DFT results

Q: What does r2SCAN+rVV10 give for sodium praseodymium yttrium telluride (Na3PrY2Te6) [C2/m]?
A: The V/N is 32 Å³ per atom.

Experimentally, YbAu2In4 (P21/m) has a volume of 22.67 Å³/atom (293 K, diffraction).
Q: What does r2SCAN give for YbAu2In4 [P21/m]?
A: The V/N is 23 Å³ per atom.

Q: What does r2SCAN+rVV10 give for CaNpCl6 [C2/m]?
A: The V/N is 29 Å³ per atom.

Q: What does r2SCAN give for As$_3$Ir$_4$SbSr$_2$ [No. 115]?
A: The V/N is 20 Å³ per atom.

Q: What does r2SCAN+rVV10 give for Ba$_3$GdS$_6$Sc [No. 167]?
A: The V/N is 26 Å³ per atom.

Q: What does r2SCAN+rVV10 give for KZnSbTe3 [P21/m]?
A: The V/N is 34 Å³ per atom.

Task: estimate the r2SCAN+rVV10 result for As$_2$Na$_3$Tl [No. 72].
Answer: V/N 28 Å³ per atom

Task: estimate the r2SCAN result for Ba5Ca [P4/mmm].
Answer: V/N 63 Å³ per atom

Task: estimate the r2SCAN result for Co$_2$GaIr$_6$ [No. 136].
Answer: V/N 14 Å³ per atom

Q: What does r2SCAN+rVV10 give for Cl$_8$In$_2$Sn$_3$ [No. 12]?
A: The V/N is 31 Å³ per atom.

Task: estimate the r2SCAN result for BaH$_4$O$_6$ [No. 1].
Answer: V/N 11 Å³ per atom

Task: estimate the r2SCAN result for La2IrPt4Ga3 [P-4m2].
Answer: V/N 19 Å³ per atom

Q: What does r2SCAN give for ruthenium zinc silicide (RuZn2Si) [P63/mmc]?
A: The V/N is 15 Å³ per atom.

Task: estimate the r2SCAN+U result for Rb4Ag3NpBr12 [Im-3m].
Answer: V/N 34 Å³ per atom

Task: estimate the r2SCAN+U result for Fe$_4$MnO$_{10}$Sr$_5$ [No. 65].
Answer: V/N 14 Å³ per atom

Q: What does r2SCAN+rVV10 give for AcCu$_2$KSb$_2$ [No. 164]?
A: The V/N is 28 Å³ per atom.